Simulation summary

| compound | symmetry | measured | theory | volume [Å³/atom] |
|---|---|---|---|---|
| TiMnGa2 | P4/mmm | - | DFT-r2SCAN | 14.8 |
| monoclinic Cu2SiS3 | - | - | DFT-r2SCAN | 17.4 |
| Bi3In5S12 | P-1 | - | DFT-HSE06 | 23.4 |
| BaY2ZnO5 | Pnma | volume 13.81 Å³/atom (diffraction) | r²SCAN+rVV10 | 13.7 |
| Ta7W5 | Cmmm | - | DFT-r2SCAN | 17.0 |
| Ca2As | R-3m | - | rev-vdW-DF2 | 35.2 |
| In4SbTe3 | I4/mmm | - | DFT-r2SCAN | 29.6 |
| wolframite-type scandium niobate | P2/c | - | r²SCAN+rVV10 | 11.5 |
| Ti2Cr2C3 | C2/m | - | DFT-r2SCAN | 10.5 |
| Tb4C2N | R-3m | - | DFT-r2SCAN | 19.5 |
| K2Ta3Cl9 | C2/m | volume 25.31 Å³/atom (293 K, diffraction) | DFT-r2SCAN | 26.0 |
| KNiSbO4 | Cm | - | r²SCAN+U | 14.4 |
| Tm6CoBi2 | P-62m | - | DFT-PBEsol | 25.3 |
| Ca6Zn2In | Immm | - | r²SCAN+rVV10 | 31.0 |
| LuNi4P2 | P4_2/mnm | - | DFT-r2SCAN | 12.4 |
| CuGePSe | R3m | - | DFT-r2SCAN | 20.3 |
| Y3SnSe2 | P-3m1 | - | DFT-r2SCAN | 26.2 |
| CaYZn4 | Imm2 | - | DFT-r2SCAN | 20.1 |
| TlPb4Se5 | I4/m | - | DFT-r2SCAN | 29.2 |
| K2Al2Sb2O7 | P-3m1 | volume 17.00 Å³/atom (293 K, diffraction) | r²SCAN0 | 16.9 |
| Hf2Si (dihafnium silicide) | I4/mcm | - | optB86b-vdW | 18.4 |
| Cd2BeTe3 | Cmc2_1 | - | DFT-r2SCAN | 30.4 |
| Mo3Sb7 (molybdenum antimonide) | Im-3m | - | DFT-r2SCAN | 22.3 |
| Cs4Tl2O | R-3m | - | DFT-r2SCAN | 41.5 |
| La2SiP | Cmcm | - | DFT-r2SCAN | 27.4 |
| SrBiBS4 | C2/m | - | r²SCAN+rVV10 | 23.1 |
| Zn5In2Te8 | I-4m2 | - | DFT-HSE06 | 31.4 |
| Ca2Ga2O5 | Pbca | - | DFT-r2SCAN | 12.7 |
| ZrIn | P4/mmm | - | DFT-r2SCAN | 21.9 |
| MgGaF5 | P-1 | - | r²SCAN0 | 11.8 |
| CaGeSe2 | Pm | - | r²SCAN+rVV10 | 25.0 |
| Sc3ZrCu2 | P4/mmm | - | DFT-r2SCAN | 19.2 |